Calculated properties

C2 Hf1 Zr1 in R-3m, +1.5% shear strain between [1-100] and [0001] | DFT (r2SCAN) | electronic density of states near the Fermi level (within about 0.2 eV): 0.126 states/eV per atom
Al3 Cu1 in P4/mmm | DFT (PBEsol) (remark: doubtful) | average Fermi velocity: 10.25 10⁵ m/s
Co4 Fe3 Mn1 in Cm, +2.4% biaxial strain in the (001) plane | DFT (PBEsol) | net magnetization: 2.2 μB per atom
Nb1 O8 Ti3 in P2/m, +2% biaxial strain in the (010) plane | DFT (r2SCAN) | energy difference ΔE with respect to the unstrained lattice: 9.533 meV/atom | average in-plane normal stress (+ tensile, − compressive): 7.319 GPa
Tm3CoGe3 in Cmcm | DFT (PBE) | volume: 20 Å³/atom
Bi1 Ge2 S5 Sb1, ultrathin sheet | PW91 (remark: doubtful) | CBM depth below vacuum: 4.8 eV
P1 Se3 Y4 in Pm-3m | DFT (r2SCAN) | electronic density of states near the Fermi level (within about 0.2 eV): 0.381 states/eV per atom
MoTe2 in P21/m, +1% uniaxial strain along [010] | DFT-LDA | electronic density of states near the Fermi level (within about 0.4 eV): 0.373 states/eV per atom
Br5 Ge2 K1 in I4/mcm | DFT (PBE) | volume: 33 Å³/atom
ZnPb4SSe4 in I4mm | DFT (PBE) | calculated density: 7.356 g/cm3 | average nearest-neighbor distance: 2.758 angstrom | lattice constant a: 4.325 angstrom | lattice parameter c: 29.98 angstrom | mean bond length between the Zn site and its 6 nearest neighbours: 2.884 angstrom
Cu1 F4 Li1 Ni1 in Imma | DFT (r2SCAN) | theoretical k-mesh bandgap (can be wider than the actual bandgap, values under 0.1 eV given as 0): 0.32 eV
hexagonal PtPb | DFT (PBE) | volume: 23 Å³/atom; vs observed: volume 21.49 Å³/atom (diffraction)
F1 H1 K2 in P4/mmm, +2% biaxial strain in the (110) plane | DFT (PBEsol) | theoretical energy band gap: 3.8 eV
stannite-type Cu2HgSnS4 | DFT (PBE) | volume: 22 Å³/atom
Ga1 In1 O6 Sc2 in R3, -1.2% uniaxial strain along [11-20] | DFT (PBEsol) (remark: doubtful) | m_h* (harmonic average over directions): 1.496 m0
Al1 Ba1 H1 Si1 in P3m1, +1% biaxial strain in the (0001) plane, other dimensions held | DFT-LDA | m_h* (harmonic average over directions): 0.546 m0 | energy difference ΔE with respect to the unstrained lattice: 2.177 meV/atom | average in-plane normal stress (+ tensile, − compressive): 1.693 GPa
Al1 C1 Nb1 Ti1 in P-6m2, P-6m2 order with 0% unlike pairs | revPBE | electronic density of states near the Fermi level (within about 0.4 eV): 0.367 states/eV per atom
Ag1 Al5 S8 in F-43m | PET-OMat-S+D3(BJ) (machine-learned potential) (remark: without LO-TO splitting) | ω_max(Γ): 474 cm^-1
Al1 Ga1 Sb2 in P-4m2 | DFT (PBE) | Voigt–Reuss–Hill shear modulus: 29.11 GPa | E_Hill: 72.51 GPa | elastic modulus C11: 91.23 GPa | elastic modulus C12: 17.47 GPa | elastic modulus C13: 33.64 GPa
rutile TiO2, +1% biaxial strain in the (001) plane | Buckingham (force field) | volume: 10 Å³/atom; vs observed: unstrained TiO2 (P42/mnm): volume 10.40 Å³/atom (diffraction)
Cu8 Gd3 Pb4 in P63mc | PBE+U | lattice constant a: 9.332 angstrom | lattice parameter c: 7.801 angstrom
Br1 Ge2 I1 P2 Sn2, ultrathin sheet | DFT-LDA (remark: doubtful) | ionization potential (IP): 5.5 eV
La1 O3 Sc1 in P3m1, at 8 GPa | revPBE | theoretical energy band gap: 3.7 eV; vs observed: La1 O3 Sc1 (Pnma) at ambient pressure: band gap 6.0 eV (onset of optical conductivity)
Hf1 O6 Pb2 Ti1 in Pmm2 | PBE+U | CBM effective mass: 0.32 m0
hexagonal Mg2Ni in P6222, +1% biaxial strain in the (11-20) plane, other dimensions held | EAM (force field) (remark: doubtful: it relaxed to a cell whose proportions differ from the given one's by over 8%) | energy difference ΔE with respect to the unstrained lattice: 1.509 meV/atom | average in-plane normal stress (+ tensile, − compressive): 1.207 GPa
AlN, sheet, +1.6% uniaxial strain along a shortest lattice vector, other dimensions held | DFT (PBE) | ionization potential (IP): 5.3 eV
Al1 Pt2 in P63/mmc | DFT (PBEsol) | theoretical energy band gap: 0.0 eV
As2Se3 in C2/m | PBE+D3(BJ) | shortest Se nearest-neighbour distance: 2.465 angstrom | longest Se–neighbour distance in the first coordination sphere: 2.981 angstrom
Ag1 La1 O1 S1 in I-4m2 | SevenNet-0 (machine-learned potential) | volume: 20 Å³/atom; vs observed: Ag1 La1 O1 S1 (P4/nmm): volume 18.74 Å³/atom (diffraction)
Cr2 Mo1 N4 Ti1 in P2/m | WC | net magnetization: 0.5 μB per atom
Sb2 Se2 Te1 in R-3m, -2% biaxial strain in the (0001) plane | r²SCAN+rVV10 | volume: 28 Å³/atom; vs observed: unstrained Sb2 Se2 Te1 (R3m): volume 28.79 Å³/atom (diffraction)
Nb1 Si2 Ti1 in Cmmm, +1.2% biaxial strain in the (001) plane | DFT (PBEsol) | longest Si–neighbour distance in the first coordination sphere: 2.964 angstrom | out-of-plane strain ε_⊥ for the (001) orientation: -1.110 %